First-principles data

[HSE06] Co2NiSi3P6 (C2): V/N = 16.2 Å³ per atom
[PET-OMAD-S+D3(BJ) (machine-learned potential)] CuHg2GaTe3S (Cm), +1.2% biaxial strain in the (001) plane: V/N = 27.2 Å³ per atom
[PET-MAD-S 1.6+D3(BJ) (machine-learned potential)] Zn3SSe2 (I-4m2), +2.4% biaxial strain in the (001) plane: V/N = 21.7 Å³ per atom
[optB88-vdW] AuZn (P4/nmm): V/N = 16.9 Å³ per atom [measured: AuZn (Pm-3m): volume = 15.48 Å³/atom (diffraction)]
[BEEF-vdW] CdI2-type SiS2, +1% uniaxial strain along [11-20]: V/N = 19.7 Å³ per atom [measured: unstrained SiS2 (I-42d): volume = 21.34 Å³/atom (diffraction)]
[GGA-PBEsol] Hf3TaNi2 (Fmm2): V/N = 16.6 Å³ per atom
[r²SCAN] L12 NbRh3: V/N = 14.4 Å³ per atom [measured: volume = 14.43 Å³/atom (diffraction)]
[rVV10] HfS2 (R-3m): V/N = 23.2 Å³ per atom
[r²SCAN] TiPdPt (P6_3/mmc): V/N = 15.4 Å³ per atom
[LDA] zinc blende BeSe (F-43m), +1.6% biaxial strain in the (110) plane: V/N = 16.9 Å³ per atom
[rVV10] AgGaP2Se5S (P1): V/N = 24.1 Å³ per atom
[r²SCAN] Sr2SeF2 (I4/mmm): V/N = 20.6 Å³ per atom
[GGA-PBEsol] Sc3Co6AlIn2 (C2/m): V/N = 13.8 Å³ per atom
[GGA-PBEsol] hexagonal close-packed Al, +0.8% uniaxial strain along [0001]: V/N = 16.4 Å³ per atom [measured: unstrained Al (Fm-3m): volume = 16.41 Å³/atom (diffraction)]
[HSE06] Ti2NbIr (Ama2): V/N = 15.9 Å³ per atom
[GGA-PBEsol] SnGeC (P3m1): V/N = 18.9 Å³ per atom